lead tin telluride PbSnTe<sub>2</sub> in No. 166 | r²SCAN+rVV10 | enthalpy of formation: -0.4 eV per atom
Ag<sub>2</sub>Al<sub>2</sub>Se<sub>3</sub>S in No. 5 | DFT-r2SCAN | enthalpy of formation: -0.8 eV per atom
silver fluoride Ag<sub>3</sub>F<sub>8</sub> in No. 14 | DFT-r2SCAN | enthalpy of formation: -1.2 eV per atom
Ba<sub>0.35</sub>Sr<sub>0.65</sub>MoO<sub>4</sub> in No. 88, random solid solution | DFT-r2SCAN | enthalpy of formation: -2.8 eV per atom
C15 ScIr2 in Fd-3m | DFT-r2SCAN | enthalpy of formation: -0.8 eV per atom; vs experiment: formation enthalpy = -0.687 eV per atom (by direct synthesis calorimetry)
Rh<sub>2</sub>Al<sub>9</sub> intermetallic in No. 14 | DFT-r2SCAN | enthalpy of formation: -0.5 eV per atom
V<sub>1.5</sub>Fe<sub>0.5</sub>O<sub>3</sub> in No. 15, random solid solution | r²SCAN+U | enthalpy of formation: -2.3 eV per atom
Ti3MoC4 in R-3m | DFT-r2SCAN | enthalpy of formation: -0.8 eV per atom
Y<sub>0.125</sub>Gd<sub>0.875</sub>TiO<sub>3</sub> in No. 62, random solid solution | r²SCAN+U | enthalpy of formation: -3.6 eV per atom
Li0.75Ag0.25TaO3 in R3c, random alloy | DFT-r2SCAN | enthalpy of formation: -2.7 eV per atom
Cu<sub>2</sub>Hg<sub>0.75</sub>Mn<sub>0.25</sub>SnS<sub>4</sub> in No. 121, random solid solution | DFT-r2SCAN | enthalpy of formation: -0.4 eV per atom
UAl4 in Imma | DFT-r2SCAN | enthalpy of formation: -0.2 eV per atom; vs experiment: formation enthalpy = -31 kcal/mol (298 K)